Simulation summary

Compound & Space group & System & Functional & Calculated band gap [eV] & measured \\
\hline
MoW2Se3Te3 & - & sheet & GGA-PBE & 1.42 & - \\
PtGeO3 & Cc & (010) surface, 11.7 Å film & GGA-PBEsol & 0.38 & - \\
B3 beryllium sulfide & - & (110) surface, 10.3 Å film & HSE06@PBE & 3.95 & bulk BeS (F-43m): band gap = 5.5 eV \\
AgLiCl2 & R-3m & (10-10) surface, 5.4 Å film & DFT-LDA & 2.22 & - \\
orthorhombic Br1 Ge2 P1 & Pmn2$_{1}$ & - & HSE06@PBE & 1.52 & - \\
r-BN & R3m & sheet, 2 layers & HSE & 5.71 & BN (R3m): optical gap = 6.15 eV (film, 1 layer, 4 K, deep-UV reflectance contrast) \\
tetragonal Cu1 Ni1 Ti1 & I4mm & (110) surface, 8.7 Å film & GGA-PBE & 0.00 & - \\
PbSb2O6-type CaSb2O6 & P-31m & (11-20) surface, 5.3 Å film & PBE+D3(BJ) & 2.34 & bulk CaSb2O6 (layered structure, P-31m): band gap = 3.6 eV \\